{"formula": "α-BeCl2", "sg": "Ibam", "xc": "rVV10", "reciprocal of the direction-averaged inverse hole effective mass [m0]": 2.748}
{"formula": "ordered Si0.5Ge0.5", "sg": "P3m1", "xc": "DFT-PBEsol", "remark": "without LO-TO splitting", "top zone-centre optical mode [cm⁻¹]": 478, "measured": "Si0.5Ge0.5 (diamond-type random alloy, Fd-3m): highest zone-centre phonon = 490 cm⁻¹ (film, 300 K, Raman scattering)"}
{"formula": "BaZnAsF", "sg": "P4/nmm", "case": "-0.8% uniaxial strain along [100]", "xc": "DFT (r2SCAN)", "volume [Å^3/atom]": 21.3}
{"formula": "Y3GaN4", "sg": "R-3m", "xc": "AM05", "calculated energy band gap [eV]": 0.60}
{"formula": "Rh2CuAl2", "sg": "P3m1", "xc": "DFT-PBEsol", "density of states N(E) averaged over approximately EF ± 0.2 eV [states/eV per atom]": 0.368}
{"formula": "HfTiO4", "sg": "Pmc21", "case": "-1.5% biaxial strain in the (100) plane", "xc": "r2SCAN+D3(BJ)-ATM", "reciprocal of the direction-averaged inverse hole effective mass [m0]": 3.992}
{"formula": "CoAuNi2Si4", "sg": "Pm", "xc": "DFT (r2SCAN)", "density of states N(E) averaged over approximately EF ± 0.2 eV [states/eV per atom]": 0.288}
{"formula": "ordered Cd0.5Hg0.5S", "sg": "R3m", "case": "ε_biax = -1.2% in the (0001) plane", "xc": "Stillinger-Weber (force field)", "volume [Å^3/atom]": 24.6}
{"formula": "SnWO5", "sg": "I4mm", "xc": "HSE06@PBE", "calculated direct band gap [eV]": 4.197}
{"formula": "Hf2Zr2AuCu", "sg": "C2/m", "case": "ε_biax = -3% in the (010) plane", "xc": "PET-OMat-S (machine-learned potential)", "elastic strain energy [meV/atom]": 20.14, "⟨σ∥⟩ (tension positive) [GPa]": -5.319}
{"formula": "MnMoGe2", "sg": "P2_1", "case": "+2% equibiaxial strain in (001), other strain components zero", "xc": "DFT-PBE", "mean nearest-neighbour distance [Å]": 2.524, "minimum first-shell distance around Ge [Å]": 2.520, "first-shell Ge bond distance (max.) [Å]": 3.181}
{"formula": "Ta2Si4C5", "sg": "R-3m", "case": "pressurized to 3 GPa", "xc": "rVV10", "ΔV/V0 [%]": -1.731}
{"formula": "ordered Ga0.8Al0.2Bi", "sg": "I-4", "xc": "DFT-PBEsol", "volume [Å^3/atom]": 31.8}
{"formula": "ZrN", "sg": "P-6m2", "xc": "PET-OMAD-S (machine-learned potential)", "elastic tensor component C44 [GPa]": 78.19}
{"formula": "hexagonal lithium phosphide", "sg": "P6_3/mmc", "case": "ε_biax = +2% in the (0001) plane", "xc": "revPBE+D3(BJ)", "softest optical mode frequency at q = 0 (negative if unstable) [cm⁻¹]": 133.0}
{"formula": "indium(III) nitride", "sg": "F-43m", "case": "ε_biax = -0.8% in the (001) plane", "xc": "DFT-PBE", "softest optical mode frequency at q = 0 (negative if unstable) [cm⁻¹]": 436.6}
{"formula": "Ti3Co3GeSi2", "sg": "P-6", "case": "uniaxially strained by -1.2% along [1-100]", "xc": "PET-OMat-S (machine-learned potential)", "elastic strain energy [meV/atom]": 1.272, "axial stress under uniaxial loading (tensile positive) [GPa]": -2.552}
{"formula": "LaYCO", "sg": "R3m", "xc": "WC", "calculated energy band gap [eV]": 0.00}
{"formula": "Co3Fe", "sg": "C2/m", "case": "-2.4% biaxial strain in the (001) plane", "xc": "DFT-PBEsol", "remark": "doubtful", "elastic strain energy [meV/atom]": 14.37}
{"formula": "Ta3V7Ge6", "sg": "P-62m", "xc": "SevenNet-0 (machine-learned potential)", "volume [Å^3/atom]": 14.8}
{"formula": "Cd2PI", "sg": "R3m", "case": "uniaxially strained by +3% along [1-100]", "xc": "DFT (LDA)", "elastic strain energy [meV/atom]": 4.539, "axial stress under uniaxial loading (tensile positive) [GPa]": 1.671}
{"formula": "BaSrHfNbO6", "sg": "Pmmm", "xc": "DFT-PBE", "volume [Å^3/atom]": 14.1}
{"formula": "ZrTa", "sg": "P-3m1", "xc": "PBE+D3(BJ)-ATM+SOC", "volume [Å^3/atom]": 20.0}
{"formula": "Al2SbAs", "sg": "P-4m2", "xc": "LAK", "volume [Å^3/atom]": 27.0}
{"formula": "In2SeS", "sg": "P-6m2", "case": "-1.5% uniaxial strain along [11-20]", "xc": "hybrid DFT (HSE06)", "calculated direct band gap [eV]": 1.225}
{"formula": "LuNbSe4", "sg": "P-6m2", "xc": "DFT (LDA)", "volume [Å^3/atom]": 22.4}
{"formula": "rock-salt silver(I) fluoride", "xc": "PBEsol+SOC", "average electron speed at the Fermi level [10⁵ m/s]": 2.155}
{"formula": "gallium(III) arsenide", "case": "ε_biax = +1% in the (001) plane", "xc": "rev-vdW-DF2", "volume [Å^3/atom]": 23.6, "measured": "unstrained GaAs (F-43m): volume = 22.59 Å³/atom (diffraction)"}
{"formula": "Ta2NbW3", "sg": "Cmmm", "case": "+1% biaxial strain in the (001) plane", "xc": "DFT (r2SCAN)", "density of states N(E) averaged over approximately EF ± 0.2 eV [states/eV per atom]": 0.719, "elastic strain energy [meV/atom]": 3.383, "⟨σ∥⟩ (tension positive) [GPa]": 3.203}
{"formula": "VWO5", "sg": "Pmc21", "xc": "DFT-PBEsol", "volumetric mass density [g/cm3]": 4.801, "mean nearest-neighbour distance [Å]": 1.777, "lattice constant a [Å]": 3.440, "unit cell dimension b [Å]": 5.450, "unit cell dimension c [Å]": 11.61, "mean V-site bond distance (CN = 5) [Å]": 1.836}
{"formula": "Ni4PdCuSn2", "sg": "R-3m", "xc": "PET-OMat-S (machine-learned potential)", "heat of formation [eV per atom]": -0.19}
{"formula": "Zr2CN", "sg": "C2/c", "xc": "DFT-PBE", "remark": "doubtful: it includes the strain energy of another functional's geometry", "energy difference ΔE with respect to the Pmmn ordered configuration [meV/atom]": -1.341}